Within DFT-PBEsol, tetragonal Al10Fe4Ni5 in I4/m, tetragonal is found to have an average volume per atom of 12.0 Å³ per atom.

Within DFT-r2SCAN, cubic Ge7Ir3 in Im-3m, cubic is found to have an average volume per atom of 16.5 Å³ per atom.

Within r2SCAN+rVV10, tetragonal ordered Hg0.5Zn0.5SnP2 in I-4, tetragonal is found to have an average volume per atom of 23.7 Å³ per atom.

monoclinic Ni2Pt in P21/m, monoclinic was studied in DFT-r2SCAN, where its average volume per atom equals 12.5 Å³ per atom.

Within r2SCAN0, triclinic K4Se9Ta2 in P-1, triclinic is found to have an average volume per atom of 31.9 Å³ per atom.

Within r2SCAN+rVV10, orthorhombic Ni3Th in Cmcm, orthorhombic is found to have an average volume per atom of 15.3 Å³ per atom.

Within DFT-r2SCAN, monoclinic BeBr3Ga in P21/c, monoclinic is found to have an average volume per atom of 29.5 Å³ per atom.

rhombohedral HfN2Zn in R-3m, rhombohedral was studied in DFT-r2SCAN, where its average volume per atom equals 13.8 Å³ per atom.

Within HSE06+D3, triclinic Au4F47IP8Sb4 in P1, triclinic is found to have an average volume per atom of 16.8 Å³ per atom.

Mg6Sc2O9 in P-31m was studied in DFT-r2SCAN, where its average volume per atom equals 10.2 Å³ per atom.

Within DFT-r2SCAN, orthorhombic Cs2PdS in Cmcm, orthorhombic is found to have an average volume per atom of 31.3 Å³ per atom.

rhombohedral Hf2KN4Pa in R3m, rhombohedral was studied in DFT-r2SCAN, where its average volume per atom equals 14.3 Å³ per atom.

As measured, Ca2SiO4 (Pnma) has a volume of 14.02 Å³/atom (diffraction). γ-Ca2SiO4 in Pnma was studied in PBE0, where its average volume per atom equals 13.8 Å³ per atom.

Within r2SCAN0, Ba7Ca16HgBr48 in Cm is found to have an average volume per atom of 36.7 Å³ per atom.

Experiment gives AlB2Fe2 (Cmmm) a volume of 9.28 Å³/atom (diffraction). orthorhombic AlB2Fe2 in Pbam, orthorhombic was studied in DFT-r2SCAN, where its average volume per atom equals 8.9 Å³ per atom.

Within DFT-r2SCAN, Cs2Ba4Sc20Hf2Ge6N17 in Immm is found to have an average volume per atom of 17.8 Å³ per atom.

monoclinic Au3Hf4K3Na2O12 in C2/m, monoclinic was studied in DFT-r2SCAN, where its average volume per atom equals 14.6 Å³ per atom.

Within r2SCAN+rVV10, K2SeS4 in C2 is found to have an average volume per atom of 31.4 Å³ per atom.

Within DFT-r2SCAN, monoclinic As24Ga16Ge3HgZn4 in P2, monoclinic is found to have an average volume per atom of 22.9 Å³ per atom.

Within DFT-r2SCAN, cubic AlHfLi2 in F-43m, cubic is found to have an average volume per atom of 17.5 Å³ per atom.

Sr2NiO3 in P42/mmc was studied in DFT-r2SCAN, where its average volume per atom equals 14.2 Å³ per atom.

Within r2SCAN+rVV10, triclinic Ca2Mg2O12Pb2TeW in P1, triclinic is found to have an average volume per atom of 12.1 Å³ per atom.

orthorhombic CoGeSc in Pnma, orthorhombic was studied in DFT-HSE06, where its average volume per atom equals 16.4 Å³ per atom.

Within DFT-r2SCAN, BeGa2O4 in R-3 is found to have an average volume per atom of 11.1 Å³ per atom.